First-principles data

Q: What does r2SCAN meta-GGA give for Be at the Al position in wurtzite AlAs (1 in 18)?
A: The lattice parameter a is 3.987 angstrom, the lattice constant c is 6.557 angstrom, the average distance from the dopant site to its 4 nearest neighbors is 2.304 angstrom and the volume change per atom is -1.367 %.

Task: estimate the DFT (PBEsol) result for a free-standing 2D crystal of CdMgI3Cl.
Answer: VBM depth below vacuum 6.16 eV

Task: estimate the DFT (PBE) result for Cd at the Sn position (3-fold site) in Sn4As3 (#166) (1 in 16).
Answer: lattice parameter a 4.126 angstrom, lattice constant c 36.84 angstrom, average distance from the dopant site to its 3 nearest neighbors 2.824 angstrom and volume change per atom -1.028 %

Task: estimate the DFT (PBEsol) result for a neutral Zn-on-Mg antisite defect (site 1 of 2) in ordered Mg0.6Zn0.4O (#166) (40-atom cell, from the pure elements).
Answer: E_f 2.89 eV

Task: estimate the DFT (PBE) result for the ordered Zr0.5Ti0.5O2 (001) surface (#88) (10.4 Å film).
Answer: calculated bandgap 3.03 eV
Measurements on bulk Zr0.5Ti0.5O2 (alloy, Pbcn) find a band gap of 3.65 eV (diffuse reflectance at room temperature).

Task: estimate the DFT (PBEsol) result for a (110)-oriented film of LaSe (about 8 Å thick, with Y for the outermost La).
Answer: average nearest-neighbor distance ⟨dNN⟩ 2.871 angstrom, vertical distance between the top and bottom atoms 6.412 angstrom and substituent–host NN distance in the slab 2.731 angstrom

Q: What does HSE06@PBE give for the monoclinic WZnO4 (001) surface (5.0 Å film)?
A: The CBM depth below vacuum is 3.37 eV.

Task: estimate the HSE06+D3(BJ) result for the chalcopyrite GaCuSe2 (110) surface (#122) (5.9 Å film).
Answer: calculated smallest direct gap 1.832 eV
In the lab, bulk GaCuSe2 (chalcopyrite, I-42d) shows a band gap of 1.67 eV (direct).

Q: What does PET-OMat-S (machine-learned potential) give for As at the Te position (site 1 of 2) in ordered CuSe0.25Te0.75 (#187) (1 in 12)?
A: The substitution energy E_sub is 0.12 eV.

Task: estimate the DFT (PBE) result for the Mo (110) surface (4.5 Å film).
Answer: work function φ 4.36 eV
When the (110) surface of Mo (Im-3m) is measured, the work function is 4.95 eV ((110) face).

Task: estimate the DFT (PBEsol) result for the ThSi2-type BaGe2 (110) surface (6.7 Å film).
Answer: average nearest-neighbor distance ⟨dNN⟩ 2.748 angstrom, slab thickness d between the centres of the outermost atoms 4.971 angstrom and minimum distance between any two atoms 2.388 angstrom

Task: estimate the PBE+D3(BJ) result for a free-standing 2D crystal of ordered WS1.5Se0.5 (#8) (1 layer).
Answer: energy of cleavage 0.56 J m-2

Q: What does DFT (PBE) give for a neutral K interstitial in K2TaNbO6 (P4/mmm) (30-atom cell)?
A: The maximum atomic displacement in the host lattice is 0.502 angstrom.

Task: estimate the DFT (PBEsol) result for InTaS2 (#187).
Answer: density of electronic states g(E) within roughly 0.2 eV on either side of the Fermi level 0.362 states/eV per atom and mean Fermi velocity ⟨vF⟩ 4.996 10⁵ m/s

Task: estimate the HSEsol result for a (0001)-oriented film of SnMgO3 (about 10 Å thick, with Zn for the outermost Mg).
Answer: VBM depth below vacuum 8.17 eV

Task: estimate the DFT (PBE) result for HfTiO4 (C2).
Answer: E_form -3.30 eV per atom
As measured, HfTiO4 (orthorhombic alpha-PbO2 type, disordered, Pbcn) has a formation enthalpy of -2034 kJ/mol (powder, 298 K, oxide-melt solution calorimetry with tabulated oxide enthalpies).